Computed values

* monoclinic RuO4 (C2/c, #15): r2SCAN+D3(BJ) (remark: doubtful) ⟨d_NN⟩ 1.688 Å
* Ga7AlP8 (P3m1): HSE06@PBE theoretical energy band gap 2.1 eV
* hexagonal ScTaSbP (P-6m2, #187), +2.4% uniaxial strain along [0001]: DFT (PBEsol) DOS near E_F (about ±0.4 eV) 0.437 states/eV per atom, E_strain 3.688 meV per atom, uniaxial tensile stress (negative in compression) 2.326 GPa
* tetragonal Ca2TiSnO6 (P4/mmm, #123): DFT (PBE) ΔE_f -2.6 eV/atom
* trigonal WMoSTe3 (P3m1, #156), -1% uniaxial strain along [11-20]: DFT-LDA orientationally averaged effective hole mass (harmonic average) 1.196 m_0
* rhombohedral ordered In0.25Ga0.75P (R3m, #160), +1.5% biaxial strain in the (0001) plane: DFT (PBEsol) lowest ω_opt(Γ) (< 0 if imaginary) 52.16 cm^-1
* monoclinic WMo3S6Se2 (Cm, #8): GFN1-xTB (tight binding) (remark: doubtful: it relaxed to a cell whose proportions differ from the given one's by over 8%; without LO-TO splitting) highest phonon wavenumber at q = 0 (without LO–TO splitting) 414 cm^-1
* tetragonal MgAl2ZrO6 (P4/mmm, #123): MACE-MPA-0+D3(BJ) (machine-learned potential) ΔE_f -2.9 eV/atom
* trigonal WHfS3Se (P3m1, #156): r2SCAN+rVV10 ΔE_f -1.2 eV/atom
* orthorhombic TaWNb2P4 (Amm2, #38): PET-OMat-S (machine-learned potential) (remark: without LO-TO splitting) highest phonon wavenumber at q = 0 (without LO–TO splitting) 411 cm^-1
* rhombohedral Li2MgPbGe2 (R3m, #160): DFT (r2SCAN) DOS near E_F (about ±0.2 eV) 0.181 states/eV per atom
* ZnO, at 8 GPa: DFT (PBEsol) cell length a 3.185 Å, lattice constant c 5.140 Å, density 5.985 g/cm3, ⟨d_NN⟩ 1.941 Å, smallest first-neighbour distance of zinc 1.941 Å, longest center-to-vertex distance in the Zn coordination polyhedron 1.948 Å; vs measured: ZnO (wurtzite, P63mc) at ambient pressure: a = 3.25, c = 5.206 Å (powder, biosynthesised at pH 12, crystallite size about 15 nm, X-ray diffraction); ZnO (zincite, P63mc) at ambient pressure: density 5.7 g/cm³
* In3ScO6 (R3): DFT (PBE) theoretical energy band gap 2.3 eV
* wurtzite GaSb, +3.38% shear strain between [1-100] and [11-20]: DFT (PBEsol) E_strain 3.085 meV per atom, shear stress σ_s 1.053 GPa
* orthorhombic Zr2TiSiO8 (Cmmm, #65): SevenNet-l3i5 (machine-learned potential) ΔE_f -2.9 eV/atom
* hexagonal RbBr (P6_3/mmc, #194): MACE-MPA-0 (machine-learned potential) relative energy (rocksalt phase = 0) 45.12 meV per atom
* tetragonal MgTiCo6C2 (P4/mmm, #123), -1% uniaxial strain along [100]: DFT (PBEsol) E_strain 1.315 meV per atom, uniaxial tensile stress (negative in compression) -4.081 GPa
* monoclinic Hf2Zr5CN6 (Cm, #8), +2.4% biaxial strain in the (001) plane: DFT (PBE) DOS near E_F (about ±0.4 eV) 0.297 states/eV per atom
* ordered WS0.5Se1.5, two-dimensional (2D) nanosheet, +1% uniaxial strain in its plane, at right angles to a shortest lattice vector: DFT (PBE) electron effective mass m* 0.34 m_0
* cubic Sr2HfPbO6 (Fm-3m, #225): MACE-MPA-0 (machine-learned potential) (remark: without LO-TO splitting) highest phonon wavenumber at q = 0 (without LO–TO splitting) 775 cm^-1
* hexagonal Ti2MoAlC2 (P6_3mc, #186), -1% biaxial strain in the (11-20) plane: PET-OMat-S (machine-learned potential) E_strain 3.099 meV per atom, mean in-plane stress (negative in compression) -4.034 GPa
* trigonal LiNiFeF6 (P321, #150): DFT (r2SCAN) largest single-site spin moment (m_max) 4.280 μ_B
* YAl4BN6 (P3m1): PET-MAD-S 1.6 (machine-learned potential) (remark: without LO-TO splitting) highest phonon wavenumber at q = 0 (without LO–TO splitting) 1137 cm^-1
* cubic PtFe (Pm-3m, #221): DFT (PBEsol) (remark: not the ground state) largest single-site spin moment (m_max) 2.969 μ_B; vs measured: PtFe (chemically ordered): ordered moment 2.8 μB (for Fe, neutron diffraction)
* tetragonal SrSnBi2 (I4/mmm, #139), +0.8% uniaxial strain along [110]: DFT (PBEsol) cell length a 4.853 Å, lattice constant c 20.57 Å, density 8.561 g/cm3, ⟨d_NN⟩ 3.422 Å, smallest first-neighbour distance of bismuth 3.419 Å, longest center-to-vertex distance in the Bi coordination polyhedron 3.612 Å
* trigonal ordered In0.5Al0.5N (P3m1, #156): GLLB-SC theoretical min. direct gap 2.074 eV; vs measured: In0.5Al0.5N (alloy, wurtzite, P63mc): optical gap 2.56 eV (film, sputtered on sapphire, degenerate n-type 10^20-10^21 cm-3, Burstein-Moss shifted)
* orthorhombic YIn4N5 (Immm, #71), on the lattice of YSc4N5: DFT (PBE) theoretical energy band gap 0.6 eV
* monoclinic SiO2 (C2/c, #15): BKS (force field) (remark: doubtful: it relaxed to a cell whose proportions differ from the given one's by over 8%) cell volume per atom 13 Å3/atom; vs measured: volume 17.22 Å³/atom (diffraction)
* hexagonal LaY (P-6m2, #187), at 8 GPa: DFT-LDA volume change -15.31 %
* hexagonal LaZn5 (P6/mmm, #191): DFT (PBEsol) cell length a 5.353 Å, lattice constant c 4.195 Å, density 7.429 g/cm3, ⟨d_NN⟩ 2.686 Å, smallest first-neighbour distance of zinc 2.605 Å, longest center-to-vertex distance in the Zn coordination polyhedron 2.677 Å; vs measured: a = 5.43, c = 4.23 Å (Zn5Ca type)
* trigonal ordered Cd0.5Zn0.5O (P3m1, #156), at 5 GPa: AM05 lowest ω_opt(Γ) (< 0 if imaginary) 51.50 cm^-1
* rhombohedral NiAgCu2 (R-3m, #166): revTPSS (remark: doubtful: it includes the strain energy of another functional's geometry) ΔE_f 0.1 eV/atom